* Zn2Hg2SSeTe2 (space group Fmm2): DFT-LDA energy of formation -0.36 eV/atom
* Mo1 O6 Zn3 (space group R3), +1% biaxial strain in the (0001) plane: DFT (PBEsol) lowest optical phonon at the zone centre (negative if imaginary) 66.80 cm⁻¹, mean electronic relative permittivity 6.149, long-wavelength refractive index (mean over directions) 2.480, birefringence (extraordinary less ordinary index) -0.127
* Au1 Ni1 Sb2 (space group P-3m1): r²SCAN+rVV10 density of states within about 0.2 eV of the Fermi level 0.394 states/eV per atom, mean Fermi velocity 7.407 10⁵ m/s, Drude plasma energy (mean over directions) 6.143 eV, Drude plasma energy (in the basal plane) 6.553 eV, Drude plasma energy (along c) 5.228 eV, resistivity times mean free path, ρλ (mean over directions) 11.87 10⁻¹⁶ Ω m²
* C1 Mo2 (space group P-3m1): hybrid DFT (HSE06) lowest optical phonon at the zone centre (negative if imaginary) 206.3 cm⁻¹
* Ir1 Ti3 (space group Immm): vdW-DF2 energy of formation -0.58 eV/atom
* C5 Si2 Ti1 W2 (space group R3m), +3% uniaxial strain along [0001], other dimensions held: optB86b-vdW density of states within about 0.2 eV of the Fermi level 0.368 states/eV per atom
* Cr4 In1 (space group I4/m): DFT (PBEsol) lowest optical phonon at the zone centre (negative if imaginary) 171.7 cm⁻¹
* Al1 Zn3 (space group Pm-3m), on the lattice of AlPd3: HISS lowest optical phonon at the zone centre (negative if imaginary) 128.1 cm⁻¹
* Al2 Ge1 N4 Zn1 (space group Pm): hybrid DFT (HSE06) calculated band gap 2.96 eV
* Ba1 Ge1 P1 Rh2 (space group Fmm2): BLYP density of states within about 0.4 eV of the Fermi level 0.485 states/eV per atom
* Al3 Co1 Ni1 Ti1 (space group I4/mmm): DFT (PBEsol) density of states within about 0.4 eV of the Fermi level 0.671 states/eV per atom, spin polarisation near the Fermi level -2.46 %, shear modulus (Hill average) 80.50 GPa, Young's modulus (Hill average) 205.3 GPa, highest zone-centre vibration of the computed cell 373.5 cm⁻¹, largest spin moment on one atom 0.315 μB
* AlB2P3 (space group P3m1), at 10 GPa: mTASK density of states within about 0.4 eV of the Fermi level 0.104 states/eV per atom
* Mg3 Se4 Zn1 (space group R-3m), at 10 GPa: DFT (r2SCAN) volume 17.9 Å³/atom
* Cs1 H2 K1 (space group R3m): MACE-MPA-0+D3(BJ) (machine-learned potential) volume 25.6 Å³/atom
* F6 Sr1 Zr1 (space group Cmme): hybrid DFT (HSE06) calculated smallest direct gap 8.735 eV
* In3Al2N2P3 (space group R3m), +2.4% uniaxial strain along [1-100]: DFT (r2SCAN) (remark: without LO-TO splitting) top optical phonon 704 cm-1
* Ag1 Au1 Cu2 (space group P2/m), on the lattice of Pd2AgAu: SevenNet-0 (machine-learned potential) (remark: without LO-TO splitting) top optical phonon 155 cm-1
* LaPdSn (space group P-62m), +1.5% uniaxial strain along [11-20]: PBEsol+DMFT largest lasting moment of a d shell in the paramagnet 0.016 μB, largest instantaneous moment of a d shell 0.740 μB, mass enhancement of the quasiparticles 1.006
* Mg4 S3 Se2 Zn1 (space group R3m): HSEsol volume 23.0 Å³/atom
* LaNiGa5 (space group P4/mmm): DFT (PBEsol) density of states within about 0.2 eV of the Fermi level 0.413 states/eV per atom, shear modulus (Hill average) 50.63 GPa, Young's modulus (Hill average) 126.6 GPa, elastic constant C11 165.1 GPa, elastic constant C12 39.07 GPa, elastic constant C13 47.07 GPa
* Mn1 V3 (space group Cmmm): hybrid DFT (HSE06) calculated band gap 0.00 eV
* hexagonal MoP, +3% biaxial strain in the (11-20) plane, other dimensions held: mTASK calculated band gap 0.00 eV; vs measured: unstrained MoP (P-6m2): band gap = 0 eV (a metal, no gap)
* Ag1 Cu1 Hf1 Se3 (space group Cmcm): DFT (PBEsol) energy of formation -0.66 eV/atom
* Be1 Mn4 Se2 Te3 (space group Cm): hybrid DFT (HSE06) (remark: not the ground state) largest spin moment on one atom 4.660 μB